Calculated properties

Ni4TiSiO8 (F-43m), on the lattice of Ni4TiGeO8 by rigid-ion Morse (force field) (remark: without LO-TO splitting) -> highest phonon wavenumber at q = 0 (without LO–TO splitting) 847 cm⁻¹
AlInPAs (#25), +1.5% biaxial strain in the (001) plane by PET-OMat-S (machine-learned potential) -> V/N 25.2 Å3/atom
MnCo3PbGa3 (R3), +2% biaxial strain in the (0001) plane by PW91 -> magnetization M 0.61 Bohr magnetons per atom
ScTlMo2O8 (P-3m1), -2.4% uniaxial strain along [0001] by GGA-PBEsol -> V/N 17.6 Å3/atom
Ni2Ge (Pnma), -2% biaxial strain in the (100) plane by PET-OMat-S (machine-learned potential) -> V/N 11.8 Å3/atom
Y2SbVO7 (Imma) by r²SCAN -> magnetization M 0.00 Bohr magnetons per atom
InScN2 (#166), +1% biaxial strain in the (0001) plane by GW (G₀W₀@PBE) -> calculated bandgap 2.56 eV
TaNbC2 (#123) by GGA-PBE -> electronic DOS in a window of about ±0.2 eV centered on the Fermi energy 0.342 states/eV per atom, mean magnitude of the group velocity on the Fermi surface 8.474 10⁵ m/s
NiW2 (#225) by GGA-PBEsol -> V/N 15.5 Å3/atom
Al6P4SbAs (#8) by PBEsol+D3(BJ) -> calculated bandgap 1.04 eV
Nb4AsP3 (Cm) by MACE-MPA-0 (machine-learned potential) -> G_VRH 104.5 GPa, Young's modulus (Voigt–Reuss–Hill average) 267.5 GPa
TaHfC2 (#6) by PET-MAD-S 1.6 (machine-learned potential) -> lowest q = 0 optical phonon frequency ν_opt (minus sign if imaginary) 91.72 cm⁻¹
Cs2S3 (#36) by SevenNet-l3i5+D3(BJ) (machine-learned potential) -> V/N 34.0 Å3/atom [expt.: volume = 34.21 Å³/atom (diffraction)]
wurtzite CdSe (#186) by SCAN (remark: doubtful: the differences between the cells may be largely numerical noise or rounding) -> lowest q = 0 optical phonon frequency ν_opt (minus sign if imaginary) 12.37 cm⁻¹
InS (#225) by GGA-PBE -> electronic DOS in a window of about ±0.2 eV centered on the Fermi energy 0.509 states/eV per atom, mean magnitude of the group velocity on the Fermi surface 7.510 10⁵ m/s, G_VRH 11.38 GPa, Young's modulus (Voigt–Reuss–Hill average) 32.04 GPa, C11 65.61 GPa, C12 54.45 GPa
CoFe7 (#229) by DFT-LDA -> cell parameter a 5.511 Å, ρ_calc 8.928 g/cm3, mean NN distance 2.386 Å
Ti2CaSrO6 (#38) by revPBE -> formation energy -3.10 eV atom⁻¹
Ga2InLuO6 (#146), +0.8% biaxial strain in the (0001) plane by GGA-PBEsol -> me* 0.25 m0
Zn2HgMgTe4 (#115) by GGA-PBEsol -> me* 0.06 m0
GaInO3 (#161), +1.5% biaxial strain in the (0001) plane by HSE06@PBE -> calculated smallest direct gap 3.169 eV [expt.: unstrained GaInO3 (β-Ga2O3 type, C2/m): band gap = 3.3 eV (approximate)]
Ba2TiSnO6 (P4/mmm) by SCAN -> calculated smallest direct gap 3.250 eV
MnCoP (P-62m) by GGA-PBE -> cell parameter a 5.845 Å, unit cell dimension c 3.440 Å, ρ_calc 7.089 g/cm3, mean NN distance 2.275 Å, smallest first-neighbour distance of manganese 2.380 Å, maximum first-shell bond length around manganese 2.702 Å
Zr4As5P3 (#6), +1.5% shear strain between [010] and [100] by PET-OMAD-S (machine-learned potential) -> total energy per atom referenced to zero strain 1.441 meV/atom, τ_shear 1.709 GPa
alpha-NaS (P-62m) by PBE+D4 -> mh* (harmonic average over directions) 1.070 m0
antifluorite ReK2Br6 (#225) by GGA-PBEsol (remark: not the ground state) -> max. atomic spin moment ms 2.162 μ_B
Ca2FeTaO6 (I4/m) by RPBE (remark: not the ground state) -> magnetization M 0.50 Bohr magnetons per atom
Na4MnN2S (P4/mmm), at 4.5 GPa by r²SCAN -> V/N 14.1 Å3/atom
ZrHfCN (#11), +1.12% shear strain between [100] and [010] by GGA-PBEsol -> mean NN distance 2.273 Å, smallest first-neighbour distance of nitrogen 2.267 Å, maximum first-shell bond length around nitrogen 2.330 Å
BiSb (#194) by WC (remark: doubtful: it includes the strain energy of another functional's geometry) -> relative energy vs. the R3m polymorph 80.40 meV/atom
Mo3W5 (#155) by EAM (force field) -> incompressibility 279 GPa
Ag3As (#221) by GGA-PBE -> incompressibility 87 GPa
LiAuS2 (P1) by GGA-PBE -> me* 0.70 m0